- trigonal Mo2SSe3 (P3m1), (0001) plane strained biaxially by +3%: rev-vdW-DF2 atomic volume 20.7 Å^3/atom
- KCl: PET-OMat-S (machine-learned potential) atomic volume 32.5 Å^3/atom; vs measured: volume = 31.15 Å³/atom (diffraction)
- trigonal W2Se3Te (P3m1): r2SCAN+D3(BJ) atomic volume 21.7 Å^3/atom
- tetragonal Zn3MgO4 (I-42m), (001) plane strained biaxially by -0.75%: PET-OMAD-S (machine-learned potential) atomic volume 11.8 Å^3/atom
- monoclinic RbCsGe2Br6 (Pm): DFT-LDA atomic volume 32.1 Å^3/atom
- rhombohedral ZrSi3C2Ge2 (R3m), P = 10 GPa: PET-OMAD-S (machine-learned potential) atomic volume 13.8 Å^3/atom
- tetragonal Al4Ba (I4/mmm): AM05 atomic volume 22.9 Å^3/atom
- simple cubic As: revPBE atomic volume 20.7 Å^3/atom; vs measured: As (R-3m): volume = 21.53 Å³/atom (diffraction)
- Sn6SeTe5 (P2/m): r2SCAN meta-GGA atomic volume 31.5 Å^3/atom
- cubic NaH (Fm-3m), (001) plane strained biaxially by +1%: r2SCAN meta-GGA atomic volume 13.9 Å^3/atom; vs measured: unstrained NaH (Fm-3m): volume = 14.53 Å³/atom (diffraction)
- hexagonal ZrHfN2 (P-6m2), -0.8% uniaxial strain parallel to [1-100]: DFT (PBEsol) atomic volume 11.5 Å^3/atom
- BSb (P63/mmc): rev-vdW-DF2 atomic volume 23.2 Å^3/atom
- cubic Cd2RbCsF6 (Fm-3m), +1% uniaxial strain parallel to [111]: DFT (PBE) atomic volume 18.7 Å^3/atom
- NbTaV2Si4 (Pmmm): WC atomic volume 14.2 Å^3/atom
- tetragonal Zr3GeO8 (I-42m), (001) plane strained biaxially by +2.4%: PET-OMat-S+D3(BJ) (machine-learned potential) atomic volume 11.4 Å^3/atom; vs measured: unstrained Zr3GeO8 (I-42m): volume = 10.91 Å³/atom (diffraction)
- LuNbO4 (P-4m2): DFT (PBEsol) atomic volume 11.0 Å^3/atom
- tetragonal In2BAlN4 (I-42m): PET-MAD-S 1.6 (machine-learned potential) atomic volume 11.3 Å^3/atom
- orthorhombic AlW (Cmcm): DFT (PBEsol) atomic volume 15.1 Å^3/atom
- trigonal B2NP (P3m1), P = 6 GPa: PBE+D3(BJ) atomic volume 9.0 Å^3/atom
- SiGe (P3m1): PET-OMat-S+D3(BJ) (machine-learned potential) atomic volume 21.3 Å^3/atom
- orthorhombic Cd5SSe2Te2 (Imm2): DFT (PBEsol) atomic volume 29.8 Å^3/atom
- orthorhombic RuNbO4 (Cmmm): r2SCAN meta-GGA atomic volume 11.2 Å^3/atom
- trigonal WHfS2Se2 (P3m1), P = 1 GPa: PBE+D3(BJ) atomic volume 20.1 Å^3/atom
- ZrAl (P4/mmm), +0.8% uniaxial strain along [001]: DFT-LDA atomic volume 18.4 Å^3/atom